DFT results

formula; space group; system; theory; remark; electron effective mass [m_e]; measured
MgZnGeSiN4; P1; -; GLLB-SC; -; 0.28; -
Al9GaIn2N12; No. 157; -; DFT (PBEsol); -; 0.27; -
Be3ZnSTe2Se; Cm; -; DFT (PBE); -; 0.29; -
In2SiGeO7; No. 8; -; DFT (PBE); -; 0.30; -
Al5As4Sb; I-4m2; -; DFT (PBEsol); -; 0.35; -
ordered AlAs0.25P0.5Sb0.25; No. 25; -; DFT (PBE); -; 0.28; -
PtHfS2Se2; No. 6; -; DFT (LDA); -; 0.39; -
Li4BaP2; I41/amd; -; DFT (PBEsol); -; 0.66; -
CdGeBr4Cl2; -; sheet; optB88-vdW; -; 1.91; -
Sr2ZrSnO6; P4/mbm; -; vdW-DF-cx; -; 0.37; -
orthorhombic GeS; -; two-dimensional (2D) nanosheet, 2L; rev-vdW-DF2; -; 1.33; -
As2S2Se; I41md; -; PBEsol+D3; doubtful: it relaxed to a cell whose proportions differ from the given one's by over 8%; 1.19; -
PbSn3Cs4F12; No. 229; -; DFT (PBEsol); -; 0.34; -
HgCd4MgSe3S3; No. 8; -; LAK; -; 0.15; -
ordered AlAs0.2P0.4Sb0.4; No. 1; -; WC; doubtful; 0.32; -
ordered In0.5Ga0.5Te0.5Se0.25S0.25; No. 8; -; r2SCAN+D4; -; 0.14; -
Zn3MgKAsO3; No. 38; -; DFT (PBE); -; 0.08; -
ordered Al0.5In0.25Ga0.25Se; -; two-dimensional (2D) nanosheet; AM05; -; 0.47; -
MoCrW2O12; No. 8; -; r2SCAN+rVV10; doubtful; 3.21; -
ordered Ba0.5Sr0.5ZrO3; No. 225; -; DFT (r2SCAN); -; 0.51; -
1T-HfS2; No. 164; -; DFT (LDA); -; 0.52; -
Cd3Mg3Te5S; No. 157; -; DFT (PBE); -; 0.12; -
NbMo2ReS8; Pm; -; rev-vdW-DF2; -; 0.71; -
Ti2GeO6; No. 21; -; DFT (PBEsol); doubtful; 1.58; -
ordered Hf0.5Ti0.5S2; No. 7; -; DFT (PBEsol); doubtful; 1.23; -
BaHfTe3; Pnma; -; DFT (PBE); doubtful: the gap is so narrow that the bands may be inverted; 0.14; -
Bi3Tl2KS6; No. 12; -; DFT (LDA); -; 0.19; -
MoSeTe; No. 164; two-dimensional (2D) nanosheet, 1 monolayer; GLLB-SC; doubtful; 0.65; -
gamma-InSe; -; -; PBE+D3(BJ); doubtful: the gap is so narrow that the bands may be inverted; 0.06; electron mass 0.138 m_e (gamma polytype, rhombohedral, in the basal plane, cyclotron mass measurement)
Ti4Co4Sb3As; P-43m; -; DFT (PBEsol); -; 2.28; -
ordered Na0.75Li0.25H; No. 221; -; r2SCAN+D3(BJ)-ATM; -; 0.63; -
GeAsSe; No. 52; -; PBE+D3(BJ); -; 0.42; -